DFT results

At the GGA-PBEsol level, a Te_V center in tetragonal scheelite BiVO₄ in I4₁/a, tetragonal (1 out of 4) (remark: doubtful) shows a net μ_spin per cell of 0.333 Bohr magnetons and a largest atomic spin magnetic moment of 0.057 Bohr magnetons. According to GGA-PBEsol, a neutral Zn-on-Al antisite in Ag3Zn3Al in P63/m (28-atom cell, from the pure elements) has a formation energy of 0.10 eV. According to PET-MAD-S 1.6 (machine-learned potential), a neutral Znᵢ center in rhombohedral Sr₂PdZn in R3m, rhombohedral (28-atom cell, chemical potentials of the pure elements) has a formation energy of 0.04 eV. At the r²SCAN level, a Co_Nb center in hexagonal NbAu₂ in P6/mmm, hexagonal (1 out of 9) shows a unit cell dimension a of 4.655 Å, a length of lattice vector c of 2.740 Å, an avg. dopant–NN distance (14 neighbors) of 2.979 Å and a change in cell volume per atom of -0.363 %. At the optB86b-vdW level, the (001) face of tetragonal SrSeO₄ in I4₁/a, tetragonal (thickness t = 12.1 Å) shows a calculated band gap E_g of 3.81 eV. At the LDA level, the (112̄0) face of rhombohedral YInSe₂ in R3m, rhombohedral (thickness t = 6.1 Å) shows an E_vac − E_CBM of 3.28 eV. At the GGA-PBEsol level, orthorhombic Ca₅Sc₃ in Cmmm, orthorhombic shows a DOS within ~0.4 eV of E_F of 1.867 states/eV per atom, a modulus of rigidity (Hill average) of 7.11 GPa, a VRH-averaged elastic modulus E of 19.52 GPa, a Poisson's ratio ν_H in the Hill approximation of 0.373, a polycrystalline longitudinal sound velocity of 4.032 km s⁻¹ and a transverse acoustic velocity v_T in polycrystalline form of 1.814 km s⁻¹. According to rev-vdW-DF2, trigonal Hf₃TiSe₈ in P3̄m1, trigonal has a DOS within ~0.4 eV of E_F of 0.219 states/eV per atom and a mixing energy relative to HfSe₂ and TiSe₂ in the P3̄m1 structure of 12.32 meV atom⁻¹. At the optB88-vdW level, a neutral Co-on-Ni antisite in Ti2CoNiSi2 in Pmc21 (24-atom cell, from the pure elements) (remark: doubtful: it includes the strain energy of another functional's geometry) shows a formation energy of 0.04 eV. According to r²SCAN, Ni substituting for Zn in ZnC in P63/mmc (25% Ni) has a DOS within ~0.4 eV of E_F of 0.293 states/eV per atom. According to r²SCAN, tetragonal HfTiPd in P4/mmm, tetragonal has a DOS within ~0.4 eV of E_F of 0.678 states/eV per atom. At the HISS level, a Se_C center (next to 3 Hf and 3 W) in rhombohedral Hf₂WTiC₄ in R3m, rhombohedral (1 out of 16) shows a DOS within ~0.4 eV of E_F of 0.164 states/eV per atom. According to LDA, a (001) film of Ti3In (about 10 Å thick ({10-10} on the underlying hexagonal axes), with Al for the outermost In) has a calculated band gap E_g of 0.00 eV. According to GGA-PBEsol, the (010) surface of SrBiO2Br in P21/m (6.4 Å film) (remark: doubtful: the cell's symmetry or starting geometry may have kept it from a lower structure) has a surface energy σ of 0.52 J/m². At the HSE06+D3 level, TiPtSe4 in C2/m shows a calculated band gap E_g of 0.81 eV. According to AM05, a La_Sr center in orthorhombic Ba₂SrCl₆ in Immm, orthorhombic (1 out of 4) has a net μ_spin per cell of 1 Bohr magnetons and a largest atomic spin magnetic moment of 0.721 Bohr magnetons. At the rigid-ion Morse (force field) level, the (100) face of Gd2S3-type Sc₂O₃ in Pnma, orthorhombic (thickness t = 5.6 Å) shows a surface energy σ of 0.83 J/m². At the r²SCAN level, a neutral V_Sc center (next to 1 P and 4 S) in monoclinic Sc₈P₃S₄ in C2/m, monoclinic (30-atom cell, chemical potentials of the pure elements) shows a formation energy of 2.04 eV. At the PBEsol+DMFT level, the (110) face of cubic HfFeRhAl in F4̄3m, cubic (thickness t = 6.5 Å) shows a calculated band gap E_g of 0.00 eV. According to HSE06, a Mo_Zr center in hexagonal Sc₂ZrS₃ in P6₃/mmc, hexagonal (1 out of 6) has an energy of substitution of 3.05 eV. At the LDA level, a neutral Se vacancy (site 3 of 4) in W3VS4Se4 in P3m1 (36-atom cell, from the pure elements) (remark: doubtful: it includes the strain energy of another functional's geometry) shows a formation energy of 3.01 eV. At the GGA-PBEsol level, In3FeIr4O14 in R-3m (remark: doubtful) shows a magnetic moment per atom of 0.13 Bohr magnetons per atom. According to r²SCAN, the (110) face of tetragonal Sc₄Ni₅Zn in P4/mmm, tetragonal (thickness t = 8.8 Å) has an avg. NN distance r_NN of 2.547 Å, a film thickness (nucleus to nucleus) of 6.872 Å and a shortest interatomic distance d_min of 2.403 Å. According to HSE06, a Ti_V center in scheelite-type ScVO₄ in I4₁/a, tetragonal (1 out of 8) (remark: doubtful: a hybrid seldom loses a moment, so this one has probably kept a false state from its start) has a calculated widest DOS gap near the Fermi level E_F of 3.669 eV, a calculated gap between the highest occupied and lowest unoccupied levels of 0.000 eV, a net μ_spin per cell of 0.000 Bohr magnetons and a largest atomic spin magnetic moment of 0.000 Bohr magnetons. As measured, undoped ScVO4 (I41/amd) has an optical gap of 3.49 eV (77 K, lowest band of the luminescence excitation spectrum). At the r²SCAN level, a Na_Ag center in cubic Pd₂AgTe₄ in Fd3̄m, cubic (1 out of 8) (remark: doubtful) shows an energy of substitution of -0.83 eV. At the OFR2 level, Ru substituting for Fe (site 2 of 2) in LiFeO3 in P1 (1 in 6) (remark: not the ground state) shows a net μ_spin per cell of 14 Bohr magnetons and a largest atomic spin magnetic moment of 2.082 Bohr magnetons. At the HISS level, PdFeOTe in P4/nmm shows a largest atomic spin magnetic moment of 3.657 Bohr magnetons. According to HSE06, a Cu_Au center (5-fold site) in orthorhombic Sr₂Au₃AgGa₄ in C222, orthorhombic (1 out of 9) has a DOS within ~0.4 eV of E_F of 0.372 states/eV per atom. According to HISS+SOC, the (110) surface of K3BiO4 in P-1 (7.6 Å film) has a calculated band gap E_g of 3.45 eV. According to LDA, the (100) surface of CaSnO3 in Pnma (11.4 Å film) has an E_vac − E_CBM of 5.08 eV. At the HSE06 level, an Y_Hf center in tetragonal HfNbTi₃C₅ in I4mm, tetragonal (1 out of 5) (remark: doubtful: it includes the strain energy of another functional's geometry) shows an energy of substitution of 2.69 eV. According to SOGGA, the (100) surface of MoRh4Pt4 in I4/mmm (8.2 Å film) has a DOS within ~0.2 eV of E_F of 1.597 states/eV per atom.